Calculated properties

* trigonal InGa3N4 [No. 156]: DFT (PBE) calculated largest spacing between adjacent energy levels near the Fermi level 0.728 eV, calculated HOMO-LUMO energy gap ΔEHL 0.728 eV; vs experimental value: InGa3N4 (alloy, P63mc): band gap = 2.55 eV (film, 105 nm, 295 K, optical transmission)
* hexagonal Ge3Si3N8 [No. 174]: DFT-LDA calculated largest spacing between adjacent energy levels near the Fermi level 3.272 eV, calculated HOMO-LUMO energy gap ΔEHL 3.272 eV
* monoclinic RbNaH2O2 [No. 6]: HSE06@PBE calculated largest spacing between adjacent energy levels near the Fermi level 4.234 eV, calculated HOMO-LUMO energy gap ΔEHL 4.234 eV
* willemite-II Si3N4 [No. 220], point defect Ge_{Si}, 1-in-12 replacement: GFN1-xTB (tight binding) calculated largest spacing between adjacent energy levels near the Fermi level 3.748 eV, calculated HOMO-LUMO energy gap ΔEHL 3.748 eV; vs experimental value: undoped Si3N4 (amorphous): band gap = 5.0 eV (stoichiometric)
* rhombohedral AlGaO3 [No. 161], point defect V_{Al}[0], 40 atoms per supercell: DFT (PBE) (remark: doubtful) calculated largest spacing between adjacent energy levels near the Fermi level 3.315 eV; vs experimental value: AlGaO3 (alloy, R-3c): band gap = 6.45 eV (film, XPS energy-loss onset)
* orthorhombic SiGe [No. 38], biaxial ε∥ = -1.2% in (100) ∥ {110}_cubic: HSE06@PBE calculated largest spacing between adjacent energy levels near the Fermi level 0.903 eV, calculated HOMO-LUMO energy gap ΔEHL 0.903 eV; vs experimental value: Si0.5Ge0.5 (alloy, amorphous): optical gap = 1.43 eV (film, hydrogenated a-Si,Ge:H, about 50 at.% Ge, magnetron sputtered, Tauc plot)
* WMoS2Se2 [P-6m2], neutral O interstitial, 24-atom cell: PBE0@PBE calculated largest spacing between adjacent energy levels near the Fermi level 1.882 eV, calculated HOMO-LUMO energy gap ΔEHL 1.882 eV; vs experimental value: WMoS2Se2 (alloy, P63/mmc): optical gap = 1.74 eV (nanostructure, UV-Vis absorbance)
* tetragonal HfZr2TiO8 [No. 121]: DFT (PBE) calculated largest spacing between adjacent energy levels near the Fermi level 3.378 eV, calculated HOMO-LUMO energy gap ΔEHL 3.378 eV